Q: What does DFT (PBEsol) give for PbSi7C8 (space group P3m1) (at 10 GPa)?
A: The volume change is -4.465 %.

Q: What does r2SCAN meta-GGA give for PbSn (space group P4/mmm)?
A: The atomic volume is 31.0 Å^3/atom.

Task: estimate the HSEsol result for SbAsNb2O8 (space group P1, #1).
Answer: calculated lowest direct bandgap 3.024 eV

Task: estimate the DFT (PBE) result for beta-brass (CuZn) (space group Pm-3m).
Answer: atomic volume 13.0 Å^3/atom
Experiment gives it a volume of 12.77 Å³/atom (diffraction).

Q: What does DFT-LDA give for AuLiGa (space group F-43m, #216) (remark: without LO-TO splitting)?
A: The top zone-centre optical mode is 353 cm⁻¹.

Task: estimate the SevenNet-0 (machine-learned potential) result for ZrSiO4 (zirconium silicate) (space group F-43m, #216).
Answer: formation enthalpy -3.00 eV/atom
As measured, ZrSiO4 (I41/amd) has a formation enthalpy of -2024 kJ/mol, or -3.496 eV/atom (298 K, NIST-JANAF thermochemical tables).

Q: What does DFT (PBEsol) give for In6WO12 (space group R-3, #148) (+4.5% biaxial strain in the (0001) plane)?
A: The unit-cell edge length a is 9.940 angstrom, the c is 8.623 angstrom, the crystallographic density D_x is 7.190 g/cc, the ⟨d_NN⟩ is 2.067 angstrom, the shortest bond length from W to its first coordination sphere is 1.938 angstrom and the distance from tungsten to the furthest atom in its first coordination sphere is 1.938 angstrom.
Measurements on unstrained In6WO12 (R-3) find a = 9.472, c = 8.939 Å (diffraction).

Task: estimate the DFT (PBE) result for LuScTa2O8 (space group P2) (remark: doubtful).
Answer: hole effective mass m_h* harmonically averaged over directions 2.463 mₑ

Task: estimate the DFT (PBEsol) result for InGa3Al2N6 (space group Pm, #6) (+2% uniaxial strain along [010]).
Answer: atomic volume 11.8 Å^3/atom

Q: What does rVV10 give for GeBi3SbSe7 (space group P3m1, #156)?
A: The atomic volume is 28.5 Å^3/atom.

Q: What does DFT (PBE) give for zinc-blende cadmium telluride (-1.6% uniaxial strain along [001])?
A: The energy relative to the unstrained structure is 0.698 meV/atom and the σ_uniaxial (tensile > 0) is -0.363 GPa.

Task: estimate the SCAN result for SrSnO3 (strontium stannate) (space group P4/mbm, #127).
Answer: hole effective mass m_h* harmonically averaged over directions 0.991 mₑ